Comparing methods with experiment: formation energy

### TlCl3 (C2/m)
| source | value | notes |
|---|---|---|
| r2SCAN+rVV10 | -0.939 eV/atom | calculated |
| rev-vdW-DF2 | -0.803 eV/atom | calculated |
| PET-OMat-S+D3(BJ) (machine-learned potential) | -0.97 eV/atom | calculated |
| r²SCAN | -0.877 eV/atom | calculated |
| r2SCAN+D3(BJ) | -0.906 eV/atom | calculated |
| expt. | -315.1 kJ/mol, or -0.8164 eV/atom | formation enthalpy, 298.15 K |
| expt. | -315 kJ/mol, or -0.816 eV/atom | formation enthalpy, monoclinic, 298 K |
| expt. | -315.2 kJ/mol, or -0.8167 eV/atom | formation enthalpy, 298 K |
| expt. | -315.06 kJ/mol, or -0.81633 eV/atom | formation enthalpy, 298 K |

### Rb2PtCl6 (Fm-3m)
| source | value | notes |
|---|---|---|
| r2SCAN+rVV10 | -1.555 eV/atom | calculated |
| expt. | -1245.6 kJ/mol, or -1.4344 eV/atom | formation enthalpy, 298 K |

### vulcanite (CuTe)
| source | value | notes |
|---|---|---|
| PBEsol | -0.049 eV/atom | calculated |
| vdW-DF-cx | -0.04 eV/atom | calculated |
| LDA | -0.036 eV/atom | calculated |
| PBE+D3(BJ) | -0.018 eV/atom | calculated |
| PBE+D3 | 0.007 eV/atom | calculated |
| expt. | -23.5 kJ/mol, or -0.122 eV per atom | formation enthalpy, give or take 0.016, at 298 K, from the electromotive force of cells |

### pyrite-type OsS2 (Pa-3)
| source | value | notes |
|---|---|---|
| PBE0 | -0.551 eV/atom | calculated |
| PET-OMat-S (machine-learned potential) | -0.372 eV/atom | calculated |
| r2SCANh | -0.546 eV/atom | calculated |
| PBEsol | -0.507 eV/atom | calculated |
| PBE | -0.37 eV/atom | calculated |
| HSE06 | -0.538 eV/atom | calculated |
| HSE06, corrected for spin-orbit coupling | -0.522 eV/atom | calculated |
| LDA | -0.588 eV/atom | calculated |
| expt. | -146.9 kJ/mol, or -0.5075 eV/atom | formation enthalpy, 298 K |
| expt. | -34.9 kcal/mol, or -0.504 eV/atom | formation enthalpy, 298 K |
| expt. | -35 kcal/mol, or -0.506 eV/atom | formation enthalpy, 298 K |
| expt. | -146.02 kJ/mol, or -0.50447 eV/atom | formation enthalpy, 298 K |